First-principles data

| formula | symmetry | case | experimental value | functional | remark | result |
|---|---|---|---|---|---|---|
| monoclinic ordered HfS1.5Se0.5 | P2_1/m | 2D form, 1 layer thick | - | MGGAC | doubtful | ionization potential (IP) 6.79 eV |
| (100)-oriented tetragonal FrNa2SbS4 surface | I-42m | thickness t = 11.0 Å | - | PBEsol | - | ionization potential (IP) 5.83 eV |
| CoBr2 | P-3m1 | sheet, 2 layers | CoBr2 (P-3m1): band gap 3.0 eV (film, 1 layer, scanning tunnelling spectroscopy) | rVV10 | - | calculated E_gap 0.40 eV |
| Rh3AuZn4 | Pmmm | Li substituting for Zn (next to 4 Au and 4 Rh), 1 in 16 | - | r²SCAN | - | DOS within ~0.4 eV of E_F 0.362 states/eV per atom |
| (001)-oriented tetragonal RbIF surface | I4/mmm | thickness t = 10.3 Å | - | PBEsol | - | work function Φ 6.63 eV |
| rhombohedral SrTa3O6 | R3m | W substituting for Ta (W_Ta), 1/15 substitution | - | OFR2 | doubtful: it includes the strain energy of another functional's geometry | ΔE_sub 2.07 eV |
| (11-20)-oriented hexagonal ZrCuSn surface | P-6m2 | thickness t = 6.6 Å | - | vdW-DF2 | - | work function Φ 4.05 eV |
| (101)-oriented tetragonal AgTaO3 surface | - | thickness t = 9.6 Å | - | HSEsol | - | ionization potential (IP) 7.22 eV |